Computed values

* Cd3Hg2Zn2Te7 (space group R3m), +2.25% biaxial strain in the (0001) plane: PW91 volume 34.6 Å³/atom
* MgZnO$_2$ (space group P4/mmm, #123): rigid-ion Morse (force field) volume 9.3 Å³/atom
* Pt7NiGe2Si6 (space group Pm), -1.6% uniaxial strain along [100]: LDA volume 14.6 Å³/atom
* wurtzite BP: PET-OMAD-S (machine-learned potential) volume 11.6 Å³/atom; vs experimental value: BP (F-43m): volume 11.68 Å³/atom (diffraction)
* AlZrCN (space group P4/mmm), -1.5% biaxial strain in the (001) plane: PBE volume 11.1 Å³/atom
* h-BN, -3% biaxial strain in the (0001) plane: rev-vdW-DF2 volume 8.4 Å³/atom; vs experimental value: unstrained BN (P63/mmc): volume 9.04 Å³/atom (diffraction)
* cuprite Cu$_2$O, -0.75% biaxial strain in the (001) plane: PBEsol volume 12.6 Å³/atom; vs experimental value: unstrained Cu2O (Pn-3m): volume 12.97 Å³/atom (diffraction)
* BaSnO$_2$S (space group P4/mmm, #123), at 5 GPa: PBEsol volume 17.0 Å³/atom
* Ni$_3$Si (space group Pm-3m, #221): SevenNet-0 (machine-learned potential) volume 10.7 Å³/atom
* NbW$_3$SSe$_7$ (space group P3m1, #156), +2% uniaxial strain along [1-100]: GFN1-xTB (tight binding) volume 18.6 Å³/atom
* Cd$_5$S$_4$Te (space group R-3m, #166): PET-MAD-S 1.6 (machine-learned potential) volume 21.6 Å³/atom
* Pb$_3$ZrTi$_2$O$_9$ (space group Pm, #6): SevenNet-l3i5+D3(BJ) (machine-learned potential) volume 13.6 Å³/atom